DFT results

DFT-r2SCAN predicts that a neutral Li interstitial in MgZnO2 [Cmmm] (32-atom cell, from the pure elements) has a defect formation enthalpy ΔHf of 0.46 eV.

DFT-PBEsol gives the point defect Ga_Zn (site 2 of 2) in Mg2Zn2S3Se [Cm, #8] (doped with 12.5% gallium, biaxially strained by +1.6% in the ordered crystal's own (10-10) plane) a lattice constant a of 6.773 angstrom, a lattice constant b of 3.984 angstrom, a unit-cell parameter c of 13.16 angstrom, an average distance from the dopant site to its 4 nearest neighbors of 2.469 angstrom and a change in cell volume per atom of 0.990 %.

MACE-MPA-0 (machine-learned potential) gives Ba3SrSc2Nb2O12 [P4mm, #99] a formation energy from the elements of -3.17 eV per atom.

PBE+D3(BJ) predicts that the point defect Ga_Se^0 (site 1 of 2) in γ-gallium(II) selenide [R3m, #160] (28 atoms/cell) has a total spin magnetic moment of the cell of 1 μB and a largest single-site spin moment (m_max) of 0.111 μB.

DFT-PBEsol predicts that the (11-20) surface of MnFeNi [P3m1, #156] (6.1 Å slab) (remark: doubtful) has a surface energy of 3.26 J/m2.

DFT-PBE predicts that the point defect Li_i^0 in FeAs2 (iron diarsenide) [Pnnm, #58] (24 atoms/cell) has a total spin magnetic moment of the cell of 0.993 μB and a largest single-site spin moment (m_max) of 0.686 μB.

PET-MAD-S 1.6 (machine-learned potential) predicts that the (11-20) surface of InAlAsSb [P3m1, #156] (8.7 Å slab) has a surface energy of 0.53 J/m2.

PET-OMat-S (machine-learned potential) predicts that the (110) surface of γ-CuTi-type TiAg (8.1 Å slab) has a surface energy of 1.48 J/m2.

DFT-PBE gives Al6SbP2As3 [Cm, #8] a density ρ of 3.346 g/cc, a mean nearest-neighbor separation of 2.444 angstrom, a lattice constant a of 7.023 angstrom, a lattice constant b of 12.17 angstrom, a unit-cell parameter c of 7.019 angstrom and an interaxial angle β in the conventional cell of 109.4 deg.

PBE0@PBE gives the (010) surface of BaNCSCl [P2_1/m, #11] (4.6 Å slab) a computed Eg (direct) of 6.094 eV.

DFT-r2SCAN predicts that TiRuRhAl [P4mm, #99] has a cell volume per atom of 13.9 A^3/atom.

PET-OMat-S (machine-learned potential) predicts that the point defect Ge_Ga in GaAl3O6 [R3, #146] (substituted fraction x = 1/4) has a substitutional energy of 2.26 eV.

DFT-PBEsol gives the (010) surface of Fe3Co [Cmmm, #65] (4.0 Å slab) a spin polarisation in the vicinity of the Fermi level of -55.55 % and a largest single-site spin moment (m_max) of 2.681 μB.

As measured, Mo0.5W0.5Se2 (monolayer, P63/mmc) has an optical gap of 1.63 eV (monolayer, 12 K, photoluminescence). PW91 predicts that the point defect V_Se^0 (next to 3 Mo) in WMoSe4 [P-6m2, #187] (24 atoms/cell) has a computed largest energy gap near the Fermi level of 0.221 eV and a computed energy gap between occupied and unoccupied states of 0.221 eV.

DFT-PBEsol gives TiMo2Si6 [C222, #21] a lattice constant a of 4.665 angstrom, a lattice constant b of 8.034 angstrom, a unit-cell parameter c of 6.459 angstrom, a density ρ of 5.601 g/cc, a mean nearest-neighbor separation of 2.517 angstrom and a minimum nearest-neighbour distance of 2.501 angstrom.

r2SCAN+D3(BJ) gives a sheet of PbHgTe2 [R3m] (1 layer) a computed energy band gap of 0.74 eV.